First-principles data

According to HSE06, Ge substituting for Ti in Sn2TiO4 (P42/mbc) (1 in 4) has a calculated widest gap near the Fermi level of 1.935 eV and a calculated gap between filled and empty levels of 1.935 eV. Measurements on undoped Sn2TiO4 (P42/mbc) find a band gap of 1.5 eV (powder, surface photovoltage spectroscopy). According to r²SCAN, a tantalum-for-tin substitution ($\mathrm{Ta_{Sn}}$) in stannite Ag$_2$S$_4$SnZn (1 out of 4) (remark: doubtful: the moment doesn't fit the electron count, so bands are partly filled on this k-mesh) has a calculated widest gap near the Fermi level of 0.830 eV and a calculated gap between filled and empty levels of 0.000 eV.